| Formula | Symmetry | Case | Theory | Remark | Result | lab value |
|---|---|---|---|---|---|---|
| Sn₇Si₂C₃ | P3m1 | at 2 GPa | HSE06 | - | computed band gap 0.00 eV | - |
| Cs₂PdHgBr₆ | I4/mmm | -2% uniaxial strain along [100] | PBEsol | - | cell volume per atom 32.6 Å³/atom | - |
| trirutile Ta₂VO₆ | - | +1% biaxial strain in the (100) plane | mBEEF | not the ground state | largest on-site spin moment 2.535 μB; ΔE vs. the undeformed cell 2.143 meV/atom; ⟨σ∥⟩ (tension positive) 2.998 GPa | - |
| ordered Al₀.₂₅In₀.₇₅Br₃ | C2 | +2.4% biaxial strain in the (100) plane | rev-vdW-DF2 | - | cell volume per atom 31.5 Å³/atom | - |
| Be2Hf | P6/mmm | +1.5% uniaxial strain along [11-20] | r2SCAN | - | cell volume per atom 13.2 Å³/atom | - |
| ScTiNi | P-62m | - | BEEF-vdW | - | computed band gap 0.00 eV | - |
| Zr4SnC2Se | P-6m2 | - | r2SCAN | - | mean density of states in a window of roughly ±0.2 eV centred on EF 0.343 states/eV per atom; GH 95.26 GPa; polycrystalline Young's modulus (Hill) 234.1 GPa; elastic modulus C11 255.2 GPa; elastic modulus C12 78.82 GPa; elastic modulus C13 88.35 GPa | - |
| Ti₂Ir₃Ni₂Al₃ | P4mm | - | PET-OMat-S (machine-learned potential) | - | formation enthalpy -0.79 eV atom⁻¹ | - |
| Zr₂Ti₃Ge₄ | P2₁/c | +0.8% biaxial strain in the (001) plane | PET-OMat-S (machine-learned potential) | - | ΔE vs. the undeformed cell 1.873 meV/atom; ⟨σ∥⟩ (tension positive) 2.149 GPa | - |
| In₅GaAlP₇ | R3m | -2.4% biaxial strain in the (0001) plane | PBEsol | - | cell volume per atom 23.1 Å³/atom | - |
| TiNb₂Ru₄Al | R3̄m | +2% biaxial strain in the (0001) plane | r2SCAN | - | cell parameter a 4.455 angstrom; cell length c 21.17 angstrom; theoretical density 9.104 g/cm^3; ⟨dNN⟩ 2.635 angstrom; shortest Al–neighbor distance in the first coordination shell 2.650 angstrom; first-shell Al bond distance (max.) 2.723 angstrom | - |
| Fe₃Se | Cmcm | - | HSE06 | - | mean density of states in a window of roughly ±0.2 eV centred on EF 0.273 states/eV per atom; spin polarization near the Fermi level -32.23 %; largest on-site spin moment 3.267 μB | - |
| Pb6STe5 | C2/m | +2% biaxial strain in the (010) plane, other dimensions held | GLLB-SC | - | average electron effective mass 0.17 m0 | - |
| Sc4Mn2Fe2Si3Ge | Pm | -3% biaxial strain in the (010) plane | HSE12 | - | net spin moment 1.11 μ_B/atom | - |
| Tl₂CdGeS₄ | I4̄2m | - | PBEsol | - | bulk elastic modulus 34 GPa | - |
| CdTeMoO6 | P-421m | +3% uniaxial strain along [110] | r²SCAN+rVV10 | - | cell volume per atom 14.0 Å³/atom | unstrained CdTeMoO6 (P-421m): volume 14.07 Å³/atom (293 K, diffraction) |